Task: estimate the PBEsol result for ordered Ba0.6Sr0.4TiO3 (C2/m).
Answer: enthalpy of formation -3.24 eV atom⁻¹

As measured, CdIn2S4 (Fd-3m) has a static permittivity of 17.
Q: What does revPBE+D3 give for cadmoindite (cadmium thioindate)?
A: The static dielectric constant is 12.9.

In the lab, GaNb4S8 (F-43m) shows a volume of 19.14 Å³/atom (293 K, diffraction).
Task: estimate the HSEsol result for GaNb4S8 (F-43m).
Answer: mean atomic volume 18.6 Å³/atom

When TbScO3 (Pnma) is measured, the optical gap is 5.61 eV (extrapolated as a direct edge, at an unstated temperature, by spectroscopic ellipsometry, on a film).
Q: What does LAK give for perovskite terbium scandate (r2SCAN-optimized structure) (remark: 4f levels left out)?
A: The computed VBM–CBM gap is 5.26 eV.

Measurements on MnNiSb (F-43m) find a volume of 17.35 Å³/atom (diffraction).
Task: estimate the r2SCAN0 result for half-Heusler MnNiSb (F-43m).
Answer: mean atomic volume 17.3 Å³/atom

When PbCl2 (Pnma) is measured, the band gap is 4.86 eV (probably a direct gap, at an unstated temperature, from optical spectra, on microcrystals embedded in NaCl).
Q: What does HSE06 give for cotunnite (PbCl2) (Pnma) (on the r2SCAN+rVV10 structure)?
A: The computed VBM–CBM gap is 4.81 eV.

When CuAlS2 (I-42d) is measured, the volume is 18.57 Å³/atom (diffraction).
Q: What does LDA give for chalcopyrite copper aluminium disulphide (I-42d)?
A: The mean atomic volume is 17.6 Å³/atom.

Q: What does LDA give for Gd5Si3 (P6_3/mcm)?
A: The magnetic moment is 4.55 μ_B/atom.

In the lab, BaO (Fm-3m) shows a zone-centre LO phonon of 425 cm⁻¹ (cubic).
Q: What does HSE06+D3 give for rock-salt baria?
A: The highest Γ-point phonon frequency including LO-TO splitting is 425 cm-1 and the zone-center LO phonon frequency is 425 cm-1.

In the lab, TiB2 (P6/mmm) shows a C33 of 458.1 GPa (single crystal, 300 K), a C44 of 262.6 GPa (single crystal, 300 K) and a C66 of 299 GPa (single crystal, 300 K, rectangular parallelepiped resonance).
Q: What does B3LYP give for AlB2-type titanium diboride (P6/mmm)?
A: The elastic stiffness c33 is 465 GPa, the elastic stiffness c44 is 248 GPa and the elastic stiffness c66 is 291 GPa.

Experiment gives Cd3P2 (Pn-3m) a volume of 22.25 Å³/atom (diffraction).
Q: What does rev-vdW-DF2 give for α-Cd3P2 (P42/nmc)?
A: The mean atomic volume is 23.9 Å³/atom.

Measurements on K2ReH9 (P-62m) find a = 9.599, c = 5.549 Å (diffraction).
Task: estimate the r2SCAN+D3 result for potassium enneahydridorhenate (P-62m).
Answer: a-axis lattice constant 9.419 angstrom and length of lattice vector c 5.439 angstrom

In experiments on KCoF3 (Pm-3m), a = 4.069 Å.
Task: estimate the RPBE result for perovskite KCoF3 (Pm-3m).
Answer: a-axis lattice constant 4.201 angstrom

Experimentally, SnS2 (P-3m1) has a = 3.639, c = 5.884 Å (CdI2 type).
Q: What does vdW-DF-cx give for 1T-stannic sulfide?
A: The a-axis lattice constant is 3.663 angstrom and the length of lattice vector c is 5.873 angstrom.

Task: estimate the rVV10 result for Pb2MnO4 (P-42_1c).
Answer: site-resolved spin magnetic moment of Mn 2.31 Bohr magnetons

Experiment gives In(OH)3 (Im-3) a formation enthalpy of -895.4 kJ/mol (298 K).
Q: What does MS2 give for indium trihydroxide (R-3)?
A: The enthalpy of formation is -1.22 eV atom⁻¹.

Experimentally, VNi3 (I4/mmm) has a = 3.55 Å (TiAl3 type (DO22)).
Task: estimate the revPBE+D3 result for D022 VNi3.
Answer: a-axis lattice constant 3.470 angstrom and length of lattice vector c 7.087 angstrom

In the lab, WOCl4 (I4) shows a volume of 23.94 Å³/atom (diffraction).
Task: estimate the r2SCAN+D3 result for tungsten tetrachloride oxide (I4) (remark: D3 may have made this false).
Answer: mean atomic volume 23.5 Å³/atom

Measurements on SrSe (Fm-3m) find a bulk modulus of 45 GPa.
Task: estimate the PET-MAD, Reuss's bound at 300 K, on a structure that the potential relaxed and DFT didn't result for B1 strontium monoselenide.
Answer: compression modulus 43 GPa

Task: estimate the HSEsol result for Cu3CdTi4O12 (Im-3).
Answer: high-frequency dielectric constant ε_∞ 6.04

In experiments on Na2MoO4 (Fd-3m), the static permittivity is 4.1 (α, ceramic, at 13.394 GHz, sintered at 660 °C).
Q: What does HSE06 give for cubic disodium molybdate?
A: The static dielectric constant is 6.5.

As measured, CaI2 (P-3m1) has a formation enthalpy of -533.5 kJ/mol (single crystal, 298 K).
Q: What does HSE06, corrected for spin-orbit coupling give for calcium diiodide (P-3m1)?
A: The enthalpy of formation is -1.79 eV atom⁻¹.

In the lab, TiC (Fm-3m) shows a C44 of 178 GPa (single crystal, 298 K).
Task: estimate the B3LYP result for rock-salt titanium(IV) carbide (Fm-3m).
Answer: elastic stiffness c33 502 GPa, elastic stiffness c44 201 GPa and elastic stiffness c66 201 GPa

Task: estimate the r2SCAN+rVV10 result for Cs2Hg3I8 (Cm).
Answer: cohesion energy 1.99 eV atom⁻¹